Computed values

Measurements on BaMgGe (P4/nmm) find a volume of 28.42 Å³/atom (diffraction). Calculations on BaMgGe (space group #129) with DFT-r2SCAN yield a volume of 29.0 Å³/atom.

When PdBi (P63/mmc) is measured, the volume is 22.04 Å³/atom (diffraction). With r2SCAN+rVV10, we obtain for PdBi (space group P63/mmc) a volume of 22.3 Å³/atom.

With DFT-r2SCAN, we obtain for NaPb2IO6 (space group #205) a volume of 14.5 Å³/atom.

With DFT-r2SCAN, we obtain for CsMgZnBiSe (space group #20) a volume of 32.0 Å³/atom.